DFT results

Boltzmann equation in PBEsol gives 15R-ZnS [R3m] (temperature: 300) an average lattice thermal conductivity at 300 K from the Boltzmann transport equation (PBEsol) of 35.80 W/m-K, a lowest directional κL at 300 K from the PBEsol phonon Boltzmann transport equation of 35.47 W/m-K, a ratio of highest to lowest directional lattice thermal conductivity at 300 K from the Boltzmann transport equation with PBEsol of 1.03, a mean frequency-normalised phonon broadening at 300 K from Boltzmann transport with the PBEsol functional of 1.60 % and a fraction of lattice thermal conductivity due to wave-like tunneling at 300 K from the Boltzmann transport equation with PBEsol of 1.00 %. In the lab, ZnS (zincblende, F-43m) shows a thermal conductivity of 0.264 W/(cm K) (273 K).

Boltzmann equation in PBEsol predicts that Ba2 Ge2 O7 Zn1 [#113] (temperature: 300) has an average lattice thermal conductivity at 300 K from the Boltzmann transport equation (PBEsol) of 1.87 W/m-K, a lowest directional κL at 300 K from the PBEsol phonon Boltzmann transport equation of 1.60 W/m-K, a ratio of highest to lowest directional lattice thermal conductivity at 300 K from the Boltzmann transport equation with PBEsol of 1.25, a mean frequency-normalised phonon broadening at 300 K from Boltzmann transport with the PBEsol functional of 3.80 % and a fraction of lattice thermal conductivity due to wave-like tunneling at 300 K from the Boltzmann transport equation with PBEsol of 17.69 %.

Boltzmann equation in PBEsol gives antifluorite magnesium silicide (temperature: 300) an average lattice thermal conductivity at 300 K from the Boltzmann transport equation (PBEsol) of 10.60 W/m-K, a lowest directional κL at 300 K from the PBEsol phonon Boltzmann transport equation of 10.60 W/m-K, a ratio of highest to lowest directional lattice thermal conductivity at 300 K from the Boltzmann transport equation with PBEsol of 1.00, a mean frequency-normalised phonon broadening at 300 K from Boltzmann transport with the PBEsol functional of 1.71 % and a fraction of lattice thermal conductivity due to wave-like tunneling at 300 K from the Boltzmann transport equation with PBEsol of 1.28 %. When Mg2Si (Fm-3m) is measured, the thermal conductivity is 8.75 W/(m K) (300 K, total thermal conductivity).

Boltzmann equation in PBEsol predicts that Se1 Te1 Zn2 [#160] (temperature: 300) has an average lattice thermal conductivity at 300 K from the Boltzmann transport equation (PBEsol) of 11.01 W/m-K, a lowest directional κL at 300 K from the PBEsol phonon Boltzmann transport equation of 10.47 W/m-K, a ratio of highest to lowest directional lattice thermal conductivity at 300 K from the Boltzmann transport equation with PBEsol of 1.08, a mean frequency-normalised phonon broadening at 300 K from Boltzmann transport with the PBEsol functional of 1.16 % and a fraction of lattice thermal conductivity due to wave-like tunneling at 300 K from the Boltzmann transport equation with PBEsol of 0.71 %.

Boltzmann equation in PBEsol predicts that Cd1 Hg1 S2 [#33] (temperature: 300) has an average lattice thermal conductivity at 300 K from the Boltzmann transport equation (PBEsol) of 1.39 W/m-K, a lowest directional κL at 300 K from the PBEsol phonon Boltzmann transport equation of 1.33 W/m-K, a ratio of highest to lowest directional lattice thermal conductivity at 300 K from the Boltzmann transport equation with PBEsol of 1.08, a mean frequency-normalised phonon broadening at 300 K from Boltzmann transport with the PBEsol functional of 2.88 % and a fraction of lattice thermal conductivity due to wave-like tunneling at 300 K from the Boltzmann transport equation with PBEsol of 9.21 %.

Boltzmann equation in PBEsol gives chalcopyrite copper gallium disulfide [#122] (temperature: 300) an average lattice thermal conductivity at 300 K from the Boltzmann transport equation (PBEsol) of 14.94 W/m-K, a lowest directional κL at 300 K from the PBEsol phonon Boltzmann transport equation of 14.56 W/m-K, a ratio of highest to lowest directional lattice thermal conductivity at 300 K from the Boltzmann transport equation with PBEsol of 1.08, a mean frequency-normalised phonon broadening at 300 K from Boltzmann transport with the PBEsol functional of 1.88 % and a fraction of lattice thermal conductivity due to wave-like tunneling at 300 K from the Boltzmann transport equation with PBEsol of 1.13 %. Experiment gives CuGaS2 (I-42d) a thermal conductivity of 9.3 W/(m K) (295 K).

Boltzmann equation in PBEsol gives cubic magnesium peroxide (temperature: 300) an average lattice thermal conductivity at 300 K from the Boltzmann transport equation (PBEsol) of 35.27 W/m-K, a lowest directional κL at 300 K from the PBEsol phonon Boltzmann transport equation of 35.27 W/m-K, a ratio of highest to lowest directional lattice thermal conductivity at 300 K from the Boltzmann transport equation with PBEsol of 1.00, a mean frequency-normalised phonon broadening at 300 K from Boltzmann transport with the PBEsol functional of 0.91 % and a fraction of lattice thermal conductivity due to wave-like tunneling at 300 K from the Boltzmann transport equation with PBEsol of 2.51 %.

Boltzmann equation in PBEsol gives Al6 Ba5 O14 [#36] (temperature: 300) an average lattice thermal conductivity at 300 K from the Boltzmann transport equation (PBEsol) of 2.51 W/m-K, a lowest directional κL at 300 K from the PBEsol phonon Boltzmann transport equation of 2.12 W/m-K, a ratio of highest to lowest directional lattice thermal conductivity at 300 K from the Boltzmann transport equation with PBEsol of 1.36, a mean frequency-normalised phonon broadening at 300 K from Boltzmann transport with the PBEsol functional of 1.95 % and a fraction of lattice thermal conductivity due to wave-like tunneling at 300 K from the Boltzmann transport equation with PBEsol of 21.16 %.

Boltzmann equation in PBEsol gives Ge3 Os2 [#60] (temperature: 300) an average lattice thermal conductivity at 300 K from the Boltzmann transport equation (PBEsol) of 3.88 W/m-K, a lowest directional κL at 300 K from the PBEsol phonon Boltzmann transport equation of 3.35 W/m-K, a ratio of highest to lowest directional lattice thermal conductivity at 300 K from the Boltzmann transport equation with PBEsol of 1.35, a mean frequency-normalised phonon broadening at 300 K from Boltzmann transport with the PBEsol functional of 1.36 % and a fraction of lattice thermal conductivity due to wave-like tunneling at 300 K from the Boltzmann transport equation with PBEsol of 10.48 %.

Boltzmann equation in PBEsol predicts that alpha-copper(II) orthovanadate (temperature: 300) (remark: without scattering by spins) has an average lattice thermal conductivity at 300 K from the Boltzmann transport equation (PBEsol) of 2.19 W/m-K, a lowest directional κL at 300 K from the PBEsol phonon Boltzmann transport equation of 0.97 W/m-K and a ratio of highest to lowest directional lattice thermal conductivity at 300 K from the Boltzmann transport equation with PBEsol of 3.33.

Boltzmann equation in PBEsol predicts that MgZn2P2 [P-3m1] (temperature: 300) has an average lattice thermal conductivity at 300 K from the Boltzmann transport equation (PBEsol) of 3.86 W/m-K, a lowest directional κL at 300 K from the PBEsol phonon Boltzmann transport equation of 2.93 W/m-K, a ratio of highest to lowest directional lattice thermal conductivity at 300 K from the Boltzmann transport equation with PBEsol of 1.48, a mean frequency-normalised phonon broadening at 300 K from Boltzmann transport with the PBEsol functional of 4.60 % and a fraction of lattice thermal conductivity due to wave-like tunneling at 300 K from the Boltzmann transport equation with PBEsol of 6.00 %.

Boltzmann equation in PBEsol gives Mg4 O5 Zn1 [#12] (temperature: 300) an average lattice thermal conductivity at 300 K from the Boltzmann transport equation (PBEsol) of 14.11 W/m-K, a lowest directional κL at 300 K from the PBEsol phonon Boltzmann transport equation of 9.85 W/m-K, a ratio of highest to lowest directional lattice thermal conductivity at 300 K from the Boltzmann transport equation with PBEsol of 1.86, a mean frequency-normalised phonon broadening at 300 K from Boltzmann transport with the PBEsol functional of 1.58 % and a fraction of lattice thermal conductivity due to wave-like tunneling at 300 K from the Boltzmann transport equation with PBEsol of 5.35 %.

Boltzmann equation in PBEsol predicts that GeSi7 [P-43m] (temperature: 300) has an average lattice thermal conductivity at 300 K from the Boltzmann transport equation (PBEsol) of 54.00 W/m-K, a lowest directional κL at 300 K from the PBEsol phonon Boltzmann transport equation of 54.00 W/m-K, a ratio of highest to lowest directional lattice thermal conductivity at 300 K from the Boltzmann transport equation with PBEsol of 1.00, a mean frequency-normalised phonon broadening at 300 K from Boltzmann transport with the PBEsol functional of 0.41 % and a fraction of lattice thermal conductivity due to wave-like tunneling at 300 K from the Boltzmann transport equation with PBEsol of 0.45 %.

Boltzmann equation in PBEsol gives KAlTe2 [I4/mcm] (temperature: 300, grain: 20) an average lattice thermal conductivity at 300 K from the Boltzmann transport equation (PBEsol) of 1.83 W/m-K, a lowest directional κL at 300 K from the PBEsol phonon Boltzmann transport equation of 0.92 W/m-K, a ratio of highest to lowest directional lattice thermal conductivity at 300 K from the Boltzmann transport equation with PBEsol of 3.95, a mean frequency-normalised phonon broadening at 300 K from Boltzmann transport with the PBEsol functional of 2.06 %, a fraction of lattice thermal conductivity due to wave-like tunneling at 300 K from the Boltzmann transport equation with PBEsol of 3.56 % and an orientation-averaged lattice thermal conductivity κ_lat including grain-boundary scattering (d = 20 nm, T = 300 K, PBEsol-BTE) of 1.06 W/m-K.

Boltzmann equation in PBEsol gives Be1 O4 Rh2 [#62] (temperature: 300) an average lattice thermal conductivity at 300 K from the Boltzmann transport equation (PBEsol) of 65.01 W/m-K, a lowest directional κL at 300 K from the PBEsol phonon Boltzmann transport equation of 61.67 W/m-K, a ratio of highest to lowest directional lattice thermal conductivity at 300 K from the Boltzmann transport equation with PBEsol of 1.15, a mean frequency-normalised phonon broadening at 300 K from Boltzmann transport with the PBEsol functional of 0.30 % and a fraction of lattice thermal conductivity due to wave-like tunneling at 300 K from the Boltzmann transport equation with PBEsol of 1.00 %.

Boltzmann equation in PBEsol gives Al2 O1 Ti3 [#213] (temperature: 300) (remark: without scattering by electrons; metallic, and in good metals electrons carry most of the heat; the lattice part leaves out scattering by electrons, so may be too high) an average lattice thermal conductivity at 300 K from the Boltzmann transport equation (PBEsol) of 16.41 W/m-K, a lowest directional κL at 300 K from the PBEsol phonon Boltzmann transport equation of 16.41 W/m-K and a ratio of highest to lowest directional lattice thermal conductivity at 300 K from the Boltzmann transport equation with PBEsol of 1.00.

Boltzmann equation in PBEsol predicts that stannite-type silver zinc tin sulfide (temperature: 300) has an average lattice thermal conductivity at 300 K from the Boltzmann transport equation (PBEsol) of 1.70 W/m-K, a lowest directional κL at 300 K from the PBEsol phonon Boltzmann transport equation of 1.36 W/m-K, a ratio of highest to lowest directional lattice thermal conductivity at 300 K from the Boltzmann transport equation with PBEsol of 1.38, a mean frequency-normalised phonon broadening at 300 K from Boltzmann transport with the PBEsol functional of 3.18 % and a fraction of lattice thermal conductivity due to wave-like tunneling at 300 K from the Boltzmann transport equation with PBEsol of 7.15 %.

Boltzmann equation in PBEsol predicts that langasite-type La3Ga5HfO14 (temperature: 300) has an average lattice thermal conductivity at 300 K from the Boltzmann transport equation (PBEsol) of 1.21 W/m-K, a lowest directional κL at 300 K from the PBEsol phonon Boltzmann transport equation of 1.09 W/m-K, a ratio of highest to lowest directional lattice thermal conductivity at 300 K from the Boltzmann transport equation with PBEsol of 1.34, a mean frequency-normalised phonon broadening at 300 K from Boltzmann transport with the PBEsol functional of 4.58 % and a fraction of lattice thermal conductivity due to wave-like tunneling at 300 K from the Boltzmann transport equation with PBEsol of 46.23 %.

Boltzmann equation in PBEsol predicts that Hg3BeS4 [I-42m] (temperature: 300) has an average lattice thermal conductivity at 300 K from the Boltzmann transport equation (PBEsol) of 0.99 W/m-K, a lowest directional κL at 300 K from the PBEsol phonon Boltzmann transport equation of 0.85 W/m-K, a ratio of highest to lowest directional lattice thermal conductivity at 300 K from the Boltzmann transport equation with PBEsol of 1.24, a mean frequency-normalised phonon broadening at 300 K from Boltzmann transport with the PBEsol functional of 5.40 % and a fraction of lattice thermal conductivity due to wave-like tunneling at 300 K from the Boltzmann transport equation with PBEsol of 16.00 %.

Boltzmann equation in PBEsol gives Mg2 S1 Se1 [#115] (temperature: 300) an average lattice thermal conductivity at 300 K from the Boltzmann transport equation (PBEsol) of 14.96 W/m-K, a lowest directional κL at 300 K from the PBEsol phonon Boltzmann transport equation of 12.68 W/m-K, a ratio of highest to lowest directional lattice thermal conductivity at 300 K from the Boltzmann transport equation with PBEsol of 1.27, a mean frequency-normalised phonon broadening at 300 K from Boltzmann transport with the PBEsol functional of 0.90 % and a fraction of lattice thermal conductivity due to wave-like tunneling at 300 K from the Boltzmann transport equation with PBEsol of 0.52 %.

Boltzmann equation in PBEsol predicts that KGe3As3 [Pnma] (temperature: 300) has an average lattice thermal conductivity at 300 K from the Boltzmann transport equation (PBEsol) of 1.68 W/m-K, a lowest directional κL at 300 K from the PBEsol phonon Boltzmann transport equation of 0.32 W/m-K, a ratio of highest to lowest directional lattice thermal conductivity at 300 K from the Boltzmann transport equation with PBEsol of 11.72, a mean frequency-normalised phonon broadening at 300 K from Boltzmann transport with the PBEsol functional of 1.83 % and a fraction of lattice thermal conductivity due to wave-like tunneling at 300 K from the Boltzmann transport equation with PBEsol of 6.23 %.

Boltzmann equation in PBEsol predicts that As3 Rb1 Sn3 [#62] (temperature: 300) has an average lattice thermal conductivity at 300 K from the Boltzmann transport equation (PBEsol) of 1.09 W/m-K, a lowest directional κL at 300 K from the PBEsol phonon Boltzmann transport equation of 0.29 W/m-K, a ratio of highest to lowest directional lattice thermal conductivity at 300 K from the Boltzmann transport equation with PBEsol of 8.21, a mean frequency-normalised phonon broadening at 300 K from Boltzmann transport with the PBEsol functional of 1.48 % and a fraction of lattice thermal conductivity due to wave-like tunneling at 300 K from the Boltzmann transport equation with PBEsol of 8.59 %.

Boltzmann equation in PBEsol gives Cd1 N2 W1 [#194] (temperature: 300, grain: 50) (remark: without scattering by electrons; metallic, and in good metals electrons carry most of the heat; the lattice part leaves out scattering by electrons, so may be too high) an average lattice thermal conductivity at 300 K from the Boltzmann transport equation (PBEsol) of 51.13 W/m-K, a lowest directional κL at 300 K from the PBEsol phonon Boltzmann transport equation of 24.38 W/m-K, a ratio of highest to lowest directional lattice thermal conductivity at 300 K from the Boltzmann transport equation with PBEsol of 2.65 and an orientation-averaged lattice thermal conductivity κ_lat including grain-boundary scattering (d = 50 nm, T = 300 K, PBEsol-BTE) of 20.05 W/m-K.

Boltzmann equation in PBEsol gives Ga1 P1 S1 Zn1 [#160] (temperature: 300) an average lattice thermal conductivity at 300 K from the Boltzmann transport equation (PBEsol) of 33.54 W/m-K, a lowest directional κL at 300 K from the PBEsol phonon Boltzmann transport equation of 32.55 W/m-K, a ratio of highest to lowest directional lattice thermal conductivity at 300 K from the Boltzmann transport equation with PBEsol of 1.09, a mean frequency-normalised phonon broadening at 300 K from Boltzmann transport with the PBEsol functional of 1.23 % and a fraction of lattice thermal conductivity due to wave-like tunneling at 300 K from the Boltzmann transport equation with PBEsol of 0.29 %.

Boltzmann equation in PBEsol predicts that Ga1 Li1 S4 Zn2 [#121] (temperature: 300) has an average lattice thermal conductivity at 300 K from the Boltzmann transport equation (PBEsol) of 15.38 W/m-K, a lowest directional κL at 300 K from the PBEsol phonon Boltzmann transport equation of 14.92 W/m-K, a ratio of highest to lowest directional lattice thermal conductivity at 300 K from the Boltzmann transport equation with PBEsol of 1.09, a mean frequency-normalised phonon broadening at 300 K from Boltzmann transport with the PBEsol functional of 1.20 % and a fraction of lattice thermal conductivity due to wave-like tunneling at 300 K from the Boltzmann transport equation with PBEsol of 0.69 %.

Boltzmann equation in PBEsol predicts that Cu6 Gd1 I1 O8 [#225] (temperature: 300) (remark: without scattering by electrons or spins; metallic, and in good metals electrons carry most of the heat; the lattice part leaves out scattering by electrons, so may be too high) has an average lattice thermal conductivity at 300 K from the Boltzmann transport equation (PBEsol) of 11.22 W/m-K, a lowest directional κL at 300 K from the PBEsol phonon Boltzmann transport equation of 11.22 W/m-K and a ratio of highest to lowest directional lattice thermal conductivity at 300 K from the Boltzmann transport equation with PBEsol of 1.00.

Boltzmann equation in PBEsol gives Cd5 S1 Se4 [#82] (temperature: 300) an average lattice thermal conductivity at 300 K from the Boltzmann transport equation (PBEsol) of 7.34 W/m-K, a lowest directional κL at 300 K from the PBEsol phonon Boltzmann transport equation of 6.87 W/m-K, a ratio of highest to lowest directional lattice thermal conductivity at 300 K from the Boltzmann transport equation with PBEsol of 1.10, a mean frequency-normalised phonon broadening at 300 K from Boltzmann transport with the PBEsol functional of 2.52 % and a fraction of lattice thermal conductivity due to wave-like tunneling at 300 K from the Boltzmann transport equation with PBEsol of 1.71 %.

Boltzmann equation in PBEsol gives orthorhombic magnesium silicon nitride (temperature: 300) an average lattice thermal conductivity at 300 K from the Boltzmann transport equation (PBEsol) of 52.38 W/m-K, a lowest directional κL at 300 K from the PBEsol phonon Boltzmann transport equation of 47.86 W/m-K, a ratio of highest to lowest directional lattice thermal conductivity at 300 K from the Boltzmann transport equation with PBEsol of 1.15, a mean frequency-normalised phonon broadening at 300 K from Boltzmann transport with the PBEsol functional of 0.44 % and a fraction of lattice thermal conductivity due to wave-like tunneling at 300 K from the Boltzmann transport equation with PBEsol of 0.65 %. When it is measured, the thermal conductivity is 21.9 W/(m K) (ceramic).

Boltzmann equation in PBEsol predicts that Ag1 Sc1 Se2 [#164] (temperature: 300) has an average lattice thermal conductivity at 300 K from the Boltzmann transport equation (PBEsol) of 1.18 W/m-K, a lowest directional κL at 300 K from the PBEsol phonon Boltzmann transport equation of 0.88 W/m-K, a ratio of highest to lowest directional lattice thermal conductivity at 300 K from the Boltzmann transport equation with PBEsol of 1.52, a mean frequency-normalised phonon broadening at 300 K from Boltzmann transport with the PBEsol functional of 7.06 % and a fraction of lattice thermal conductivity due to wave-like tunneling at 300 K from the Boltzmann transport equation with PBEsol of 15.75 %.

Boltzmann equation in PBEsol predicts that Ge1 La2 Mg1 O6 [#148] (temperature: 300) has an average lattice thermal conductivity at 300 K from the Boltzmann transport equation (PBEsol) of 2.04 W/m-K, a lowest directional κL at 300 K from the PBEsol phonon Boltzmann transport equation of 1.80 W/m-K, a ratio of highest to lowest directional lattice thermal conductivity at 300 K from the Boltzmann transport equation with PBEsol of 1.40, a mean frequency-normalised phonon broadening at 300 K from Boltzmann transport with the PBEsol functional of 3.96 % and a fraction of lattice thermal conductivity due to wave-like tunneling at 300 K from the Boltzmann transport equation with PBEsol of 20.60 %.

Boltzmann equation in PBEsol predicts that ZnInPSe [R3m] (temperature: 300) has an average lattice thermal conductivity at 300 K from the Boltzmann transport equation (PBEsol) of 14.61 W/m-K, a lowest directional κL at 300 K from the PBEsol phonon Boltzmann transport equation of 13.45 W/m-K, a ratio of highest to lowest directional lattice thermal conductivity at 300 K from the Boltzmann transport equation with PBEsol of 1.13, a mean frequency-normalised phonon broadening at 300 K from Boltzmann transport with the PBEsol functional of 0.82 % and a fraction of lattice thermal conductivity due to wave-like tunneling at 300 K from the Boltzmann transport equation with PBEsol of 0.47 %.

Boltzmann equation in PBEsol gives Cd1 P4 Si2 Zn1 [#82] (temperature: 300, grain: 20) an average lattice thermal conductivity at 300 K from the Boltzmann transport equation (PBEsol) of 14.98 W/m-K, a lowest directional κL at 300 K from the PBEsol phonon Boltzmann transport equation of 13.89 W/m-K, a ratio of highest to lowest directional lattice thermal conductivity at 300 K from the Boltzmann transport equation with PBEsol of 1.12, a mean frequency-normalised phonon broadening at 300 K from Boltzmann transport with the PBEsol functional of 0.81 %, a fraction of lattice thermal conductivity due to wave-like tunneling at 300 K from the Boltzmann transport equation with PBEsol of 0.68 % and an orientation-averaged lattice thermal conductivity κ_lat including grain-boundary scattering (d = 20 nm, T = 300 K, PBEsol-BTE) of 2.36 W/m-K.